DFT results

Calculations on a neutral Mg vacancy (site 3 of 3) in Mg6VZnO8 (P4/mmm) (32-atom cell) with r2SCAN+D3(BJ)-ATM yield a computed largest gap near EF of 0.570 eV and a computed energy separation between the highest filled and lowest empty states of 0.570 eV. With GGA-PBEsol, we obtain for Sb substituting for Cu in 2H-CuAlO2 (P63/mmc) (1 in 8) (remark: doubtful: the moment doesn't fit the electron count, so bands are partly filled on this k-mesh) a computed largest gap near EF of 0.793 eV and a computed energy separation between the highest filled and lowest empty states of 0.000 eV. Calculations on CdZn7S5Se3 (P3m1) with HSE yield a computed largest gap near EF of 2.401 eV and a computed energy separation between the highest filled and lowest empty states of 2.401 eV. With HSE, we obtain for a substitutional magnesium impurity at the lithium site in LiCl₂ (P1̄) (1 in every 8 substituted) (remark: doubtful) a computed largest gap near EF of 2.389 eV. Calculations on a neutral O vacancy (next to 1 Mn and 1 Ta) in Ba4MnTaO8 (Cmmm) (28-atom cell) with HSE yield a computed largest gap near EF of 0.786 eV, a computed energy separation between the highest filled and lowest empty states of 0.303 eV, a cell spin magnetic moment of 8 μB and a largest atomic spin magnetic moment of 4.509 μB. With HISS, we obtain for a substitutional phosphorus impurity at the oxygen site in ReOCl₄ (I4) (1 in every 5 substituted) a computed largest gap near EF of 2.327 eV, a computed energy separation between the highest filled and lowest empty states of 2.327 eV, a cell spin magnetic moment of 4 μB and a largest atomic spin magnetic moment of 0.432 μB. Calculations on neutral antisite cadmium on the magnesium sublattice in ordered Mg₀.₂₅Cd₀.₂₅Zn₀.₅Se (P3m1) (supercell of 32 atoms) with optB88-vdW yield a computed largest gap near EF of 0.904 eV and a computed energy separation between the highest filled and lowest empty states of 0.904 eV. With HSE, we obtain for ordered Mg₀.₂₅Zn₀.₇₅S₀.₂₅Te₀.₇₅ (Amm2) a computed largest gap near EF of 1.422 eV and a computed energy separation between the highest filled and lowest empty states of 1.422 eV. With HSE, we obtain for Al₃In₃P₅As (Pmm2) a computed largest gap near EF of 1.972 eV and a computed energy separation between the highest filled and lowest empty states of 1.972 eV. Calculations on a substitutional antimony impurity at the germanium site (site 4 of 4) in ordered GeS₀.₂₅Se₀.₇₅ (P2₁) (1 in every 16 substituted) with r2SCAN+rVV10 yield a computed largest gap near EF of 0.873 eV and a computed energy separation between the highest filled and lowest empty states of 0.000 eV. Measurements on GeS0.25Se0.75 (alloy, Pnma) find a band gap of 1.27 eV (nanostructure, diffuse reflectance). With mBEEF, we obtain for a substitutional magnesium impurity at the antimony site (site 1 of 2) in hexagonal GeSb₄Te₇ (1 in every 16 substituted) a computed largest gap near EF of 0.381 eV and a computed energy separation between the highest filled and lowest empty states of 0.000 eV. As measured, GeSb4Te7 (amorphous) has an optical gap of 0.5 eV (film, optical transmission). Calculations on Nb substituting for Sn in Ruddlesden-Popper Ba2SnO4 (I4/mmm) (1 in 5) with HSE yield a computed largest gap near EF of 3.378 eV, a computed energy separation between the highest filled and lowest empty states of 1.348 eV, a cell spin magnetic moment of 1 μB and a largest atomic spin magnetic moment of 0.539 μB.